[PBEsol] Fr2Na3I3Cl2 (Cm) (remark: doubtful): directionally averaged hole effective mass (harmonic mean) = 1.262 m_e
[DD-r²SCANH] BaAu2SiTe3Se (P1), ε_[100] = +0.8%, uniaxial: theoretical minimum direct band gap = 1.721 eV
[SOGGA] In2Ga2PAs3 (P3m1): formation energy per atom = -0.17 eV/atom
[r²SCAN+D3(BJ)] bulk Janus 3R-MoSSe, at p = 4 GPa: lowest zone-centre optic mode frequency (negative when imaginary) = 216.7 1/cm
[HISS+SOC] WMo2S2Se4 (Cm), ε_[010] = +2.4%, uniaxial: theoretical minimum direct band gap = 1.665 eV
[rMS-RPBEl] ω-Nb (P6/mmm), +1.5% uniaxial strain along [1-100]: average volume per atom = 18.3 Å³ per atom; vs experimental value: unstrained Nb (Im-3m): volume = 18.07 Å³/atom (diffraction)
[PBEsol] ZnIn2O4 (zinc indate) (Imma) (remark: without LO-TO splitting): highest optical phonon frequency at Γ = 638 1/cm
[G0W0+BSE] Cd2InAl3O8 (R-3m): refractive index at 589 nm including excitonic effects = 1.934
[PET-OMat-S (machine-learned potential)] BaMg6In2 (P4/mmm) (remark: without LO-TO splitting): highest optical phonon frequency at Γ = 232 1/cm
[r2SCAN] MnFe2Ga3 (Cmmm): ρ_calc = 6.776 g/cm³, average distance from each atom to its closest neighbor = 2.509 Å, cell length a = 4.994 Å, cell parameter along the b axis = 8.800 Å, c lattice constant = 4.192 Å, average Ga-site bond length (6 nearest neighbors) = 2.540 Å
[r2SCAN] BaAl2O4 (barium monoaluminate) (C2) (remark: doubtful): lowest zone-centre optic mode frequency (negative when imaginary) = 62.10 1/cm, mean clamped-ion dielectric constant = 2.856, static refractive index n(0) averaged over directions = 1.690; vs experimental value: BaAl2O4 (P63): refractive index = 1.683 (at 589 nm)
[PBEsol+D3(BJ)] RbAu3Se2 (P-3m1) (remark: doubtful: it relaxed to a cell whose proportions differ from the given one's by over 8%): formation energy per atom = -0.28 eV/atom
[r²SCAN+D3(BJ)] Bi4As2Se3 (P-3m1): formation energy per atom = -0.23 eV/atom
[PET-OMat-S (machine-learned potential)] Ag3Ga (Pm-3m), -1.6% biaxial strain in the (111) plane: lowest zone-centre optic mode frequency (negative when imaginary) = 78.50 1/cm
[EAM (force field)] CoNi3 (I4/mmm): lowest zone-centre optic mode frequency (negative when imaginary) = 205.4 1/cm
[PET-OMat-S (machine-learned potential)] InGa4PBi4 (R3m): Hill shear modulus = 17.19 GPa, E_Hill = 44.55 GPa, elastic modulus C11 = 58.54 GPa, elastic modulus C12 = 25.13 GPa, elastic modulus C13 = 22.13 GPa, elastic modulus C33 = 71.97 GPa
[PBEsol] CaIn2S3O (Cm): average In-site bond length (6 nearest neighbors) = 2.534 Å
[HSE06] RbCsAg3AuAs2 (Cm): theoretical band-gap energy = 1.32 eV
[SevenNet-l3i5 (machine-learned potential)] Cu2TlAlS4 (I-4): formation energy per atom = -0.53 eV/atom
[HSE06] MgCuGaSe3 (Cm): theoretical minimum direct band gap = 1.351 eV
[HSE03] Ba2PbSrO4 (P4/mmm): average volume per atom = 19.3 Å³ per atom
[HSE06] LiBaInBi2 (I-4m2) (remark: doubtful: it includes the strain energy of another functional's geometry): formation energy per atom = -0.69 eV/atom
[r2SCAN] In4PSb3 (R3m), on the lattice of Ga4PSb3: density of states within about 0.2 eV of the Fermi energy = 0.025 states/eV per atom
[HSE06+D3(BJ)] AuBrCl (P2_1/m): lowest zone-centre optic mode frequency (negative when imaginary) = 16.40 1/cm
[PBEsol] Ag4Zn2InGa (Cmmm): incompressibility = 96 GPa
[PBEsol] Lu2PdZnO6 (R-3): static k value = 16.4
[rSCAN] TiP (titanium monophosphide) (Fm-3m), with the lattice vectors of AlP: density of states within about 0.2 eV of the Fermi energy = 0.679 states/eV per atom, Fermi velocity averaged over the Fermi surface = 5.112 10⁵ m/s
[r²SCAN+rVV10+SOC] VWSe2Te2 (P3m1): net magnetic moment μ = 0.17 μB per atom
[PBEsol] gamma-magnesium orthosilicate, ε_biax = -2.4% in the (001) plane: average volume per atom = 9.1 Å³ per atom; vs experimental value: unstrained Mg2SiO4 (Fd-3m): volume = 9.36 Å³/atom (diffraction)
[HSE06] Co4PtNi (P6/mmm): average volume per atom = 12.1 Å³ per atom
[LDA] AlPdGa (P-6m2): density of states within about 0.2 eV of the Fermi energy = 0.361 states/eV per atom, Fermi velocity averaged over the Fermi surface = 6.896 10⁵ m/s
[WC] KMg4SbBi2 (P4/mmm): lowest zone-centre optic mode frequency (negative when imaginary) = 43.80 1/cm